Computed values

Pb8Zr7VO24 (space group Pm-3m, No. 221) was studied in r2SCANh (remark: the magnetic order is undecided), where its total magnetic moment per atom equals 0.0 μ_B/atom.
Pt6ZnIn (space group Fm-3m, No. 225) was studied in r2SCAN meta-GGA, where its total magnetic moment per atom equals 0.0 μ_B/atom.
SrMg2Pd (space group Cmcm, No. 63) was studied in r2SCAN meta-GGA, where its total magnetic moment per atom equals 0.0 μ_B/atom.
Within r2SCAN meta-GGA, CaAg5In7 (space group Imm2) is found to have a total magnetic moment per atom of 0.0 μ_B/atom.
Within r2SCAN meta-GGA, Li5YS4 (space group P2/m) is found to have a total magnetic moment per atom of 0.0 μ_B/atom.
Ti4N (space group Cmmm, No. 65) was studied in r2SCAN meta-GGA, where its total magnetic moment per atom equals 0.0 μ_B/atom.
Nb5Si4 (space group P41212, No. 92) was studied in r2SCAN meta-GGA, where its total magnetic moment per atom equals 0.0 μ_B/atom.
Mn4FeC2 (space group C2, No. 5) was studied in r2SCAN meta-GGA, where its total magnetic moment per atom equals 0.5 μ_B/atom.
Within r2SCAN meta-GGA, La28Pd11Pt (space group Cm) (remark: the magnetic order is undecided) is found to have a total magnetic moment per atom of 0.0 μ_B/atom.
Within HSE06 hybrid DFT, ThB4O8 (space group C2/c, No. 15) is found to have a total magnetic moment per atom of 0.0 μ_B/atom.
La6Rh3Pd (space group P21/m, No. 11) was studied in r2SCAN+rVV10, where its total magnetic moment per atom equals 0.0 μ_B/atom.
CaTi2N3 (space group Immm, No. 71) was studied in r2SCAN meta-GGA, where its total magnetic moment per atom equals 0.0 μ_B/atom.
Ba3Sb2S7 (space group C2/c, No. 15) was studied in r2SCAN+rVV10, where its total magnetic moment per atom equals 0.0 μ_B/atom.
Ba6Pt2Zn (space group P-31m, No. 162) was studied in r2SCAN meta-GGA, where its total magnetic moment per atom equals 0.0 μ_B/atom.
Ca7NiSc16Se32 (space group C2/m) was studied in r2SCAN meta-GGA, where its total magnetic moment per atom equals 0.0 μ_B/atom.
Within r2SCAN meta-GGA, Er2PdSi3 (space group P6/mmm, No. 191) (remark: 4f moments left out) is found to have a total magnetic moment per atom of 0.0 μ_B/atom.
Within r2SCAN meta-GGA, Sc2Nb3Si3 (space group P63/mcm, No. 193) (remark: the magnetic order is undecided) is found to have a total magnetic moment per atom of 0.1 μ_B/atom.
wurtzite BeS was studied in r2SCAN meta-GGA, where its total magnetic moment per atom equals 0.0 μ_B/atom.
Within r2SCAN meta-GGA, ordered Nb3Ga0.25Al0.75 (space group Pmmm, No. 47) is found to have a total magnetic moment per atom of 0.0 μ_B/atom.
Y2Mn2O7 (space group Fd-3m) was studied in r2SCAN+U, where its total magnetic moment per atom equals 0.5 μ_B/atom. In the lab, it shows a saturation moment per atom of 0.4818 μB (powder, 5 K, magnetization versus field).
Zr2Si (space group I4/mcm, No. 140) was studied in DFT (PBEsol), where its total magnetic moment per atom equals 0.0 μ_B/atom.
InSiSe3 (space group P-31m) was studied in r2SCAN meta-GGA, where its total magnetic moment per atom equals 0.0 μ_B/atom.
Within r2SCANh, CaSnO3 (space group Pnma, No. 62) is found to have a total magnetic moment per atom of 0.0 μ_B/atom.
Within r2SCAN meta-GGA, MoBe (space group Cmcm, No. 63) is found to have a total magnetic moment per atom of 0.0 μ_B/atom.